First-principles data

Formula & Symmetry & Case & Theory & Remark & Result & observed \\
\hline
Ga2GeTe & I-42d, #122 & - & HSE06 hybrid DFT & - & calculated minimum direct energy gap 1.03 eV; calculated band gap including spin-orbit coupling 0.85 eV & - \\
dysprosium ferrite orthoferrite & - & - & r2SCAN meta-GGA & 4f levels left out & calculated bandgap energy 1.64 eV & DyFeO3 (Pnma): band gap = 2.1 eV (nanostructure) \\
Bi2Pb2Po2S3 & P-3m1, #164 & - & optB86b-vdW & - & magnetic moment 0.00 Bohr magnetons per atom & - \\
triclinic gadolinium disilicate & - & - & r2SCAN meta-GGA & - & cell volume per atom 12.3 Å3/atom & volume = 12.29 Å³/atom (diffraction) \\
2H-CuScO2 & P63/mmc & - & r2SCAN meta-GGA & - & energy separation to the next conduction band at the CBM 0.69 eV; minimum splitting between the top two valence bands near the VBM 0.00 eV; hole effective mass in the lightest direction 2.38 m0; highest hole effective mass in any crystal direction 11.01 m0; energy separation between the VBM and the opposite-spin valence band edge 0.00 eV; vertical energy spacing from the valence band edge to the next band below 0.00 eV & - \\
Hf4GaAlC2 & P-6m2 & (20-21) surface & DFT-LDA & - & E_surf 2.30 J m-2 & - \\
PdSc4Te & P21/m, #11 & - & r2SCAN meta-GGA & - & maximum local magnetic moment 0.23 μ_B; volume magnetization μ_0M 0.00 T; spin polarization ratio at the Fermi energy (absolute value) 0.00 %; energy by which FM order is favored over the best competing order -4 meV per magnetic atom & - \\
Ir2Fe & Immm, #71 & j: 1.0, double counting: fixed, kelvin: 600 & r2SCAN+DMFT at 600 K with J = 1 eV and a fixed double counting, paramagnetic & - & charge gap of the paramagnetic DMFT solution 0.0 eV; largest screened local moment along one axis from paramagnetic DMFT 1.43 μ_B; largest instantaneous local magnetic moment along one axis from DMFT 2.30 μ_B & - \\
HoPr3O6 & R-3, #148 & Ca dopant on a Pr site & the study of a defect (r2SCAN, against HSE06's band edges, with one trapped carrier's self-interaction removed) & - & formation energy of the dopant with the Fermi level at midgap 0.08 eV & - \\
Mn3Ga2Si3O12 & Ia-3d & - & r2SCAN+U & - & elastic shear modulus 79 GPa; Young's modulus 206 GPa & - \\
zinc-blende iron mononitride (110) & F-43m, #216 & no spin & r2SCAN meta-GGA & - & work function φ 4.95 eV & - \\
Y4Ge5Si2 & C2221, #20 & - & r2SCAN meta-GGA & - & density 5.63 g/cm3; signed distance to the hull of all other phases (positive above) 16 meV per atom; energy of cohesion 4.84 eV per atom; total DOS at the Fermi energy 0.25 per eV per atom & - \\